Calculated properties

PBE0 gives rutile (titanium dioxide) a calculated energy band gap of 4.0 eV. In the lab, it shows a band gap of 3.0 eV (rutile, bulk).

HSE06 hybrid DFT predicts that Al₃B₅N₈ [Amm2, No. 38] (pressurized to 4 GPa) has a calculated energy band gap of 4.1 eV.

rSCAN predicts that LaPdCdCu [F-43m] has a calculated energy band gap of 0.0 eV.

DFT (PBE) gives GeAs2STe3 [Imm2] (at 1 GPa) a calculated energy band gap of 0.0 eV.

HSE06 hybrid DFT gives scandium titanium oxide (Sc₄Ti₃O₁₂) [R3̄, No. 148] a calculated energy band gap of 4.2 eV.

PBE0 predicts that lead zinc oxide (PbZnO₂) [P4/nmm, No. 129] (+3% equibiaxial strain in (001)) has a calculated energy band gap of 2.4 eV.

HSE06@PBE predicts that gallium dichloride (GaCl₂) [Pnna, No. 52] has a calculated energy band gap of 4.6 eV.

HSE06@PBE gives ideal beta-cristobalite germanium dioxide (+2% biaxial (110) strain at constant perpendicular cell length) a calculated energy band gap of 3.7 eV. When unstrained GeO2 (rutile, P42/mnm) is measured, the band gap is 4.6 eV (single crystal, spectroscopic ellipsometry).

DFT (PBEsol) gives Ni2ZrGeN4 [Cm] (on the lattice of Pb2ZrGeN4) a calculated energy band gap of 0.0 eV.

HSE06 hybrid DFT predicts that rock-salt KBr [Fm-3m] has a calculated energy band gap of 5.7 eV. As measured, KBr (Fm-3m) has a band gap of 7.4 eV.

DFT-LDA predicts that Al3B5C [Amm2] (+1.5% biaxial strain in the (001) plane) has a calculated energy band gap of 0.0 eV.

rev-vdW-DF2 predicts that lead metastannate (PbSnO₃) [Cmcm, No. 63] (lattice parameters set to PbGeO₃ values) has a calculated energy band gap of 2.1 eV. Experimentally, unstrained PbSnO3 (Fd-3m) has a band gap of 2.8 eV (powder, UV-vis diffuse reflectance).

SCAN gives AgCrSSe [R3m, No. 160] a calculated energy band gap of 1.0 eV.

GW (G0W0 from PBE) gives SnGe₂Se₃ [Cm, No. 8] (remark: doubtful: the step to a band edge, which was taken from another method's bands, may not hold here) a calculated energy band gap of 0.2 eV.

DFT (PBE) predicts that magnesium orthosilicate (Mg₂SiO₄) [P3̄m1, No. 164] (pressurized to 7.5 GPa) has a calculated energy band gap of 5.0 eV. As measured, Mg2SiO4 (forsterite, Pnma) at ambient pressure has a band gap of 8.8 eV (298 K, approximate value).

r2SCAN meta-GGA predicts that LiHgCl3 [Pm-3m] has a calculated energy band gap of 0.0 eV.

HSE06 hybrid DFT predicts that In₃PAs₂ [I4̄m2, No. 119] has a calculated energy band gap of 0.7 eV. When In3PAs2 (alloy, F-43m) is measured, the band gap is 0.7 eV (0 K, transmission edge and photoluminescence).

vdW-DF-cx predicts that ordered AlTe₀.₂₅Se₀.₃₇₅S₀.₃₇₅ [Cm, No. 8] (-2.25% equibiaxial strain in (100)) has a calculated energy band gap of 0.9 eV.

GLLB-SC gives Na4SnO3 [Cc] (-2.4% biaxial strain in the (100) plane, other dimensions held) a calculated energy band gap of 4.0 eV.

HSE06@PBE gives wurtzite beryllium sulfide a calculated energy band gap of 4.6 eV. Measurements on BeS (F-43m) find a band gap of 5.5 eV.

HSE06@PBE gives ordered Ge₂.₅Si₀.₅N₄ [F4̄3m, No. 216] (+3% [111] uniaxial strain) a calculated energy band gap of 2.9 eV.

r2SCAN+D3(BJ) gives beta-GaSe [P63/mmc] (at 1 GPa) a calculated energy band gap of 1.2 eV. When GaSe (P63/mmc) at ambient pressure is measured, the band gap is 1.94 eV (photoconductivity onset).

r2SCAN meta-GGA gives strontium copper indium oxide (Sr₂Cu₃InO₇) [Pmmm, No. 47] (pressurized to 2 GPa) a calculated energy band gap of 0.0 eV.

GW (G0W0 from PBE) gives tin lead oxide (SnPb₃O₄) [I4mm, No. 107] (-2.4% equibiaxial strain in (001)) a calculated energy band gap of 1.1 eV.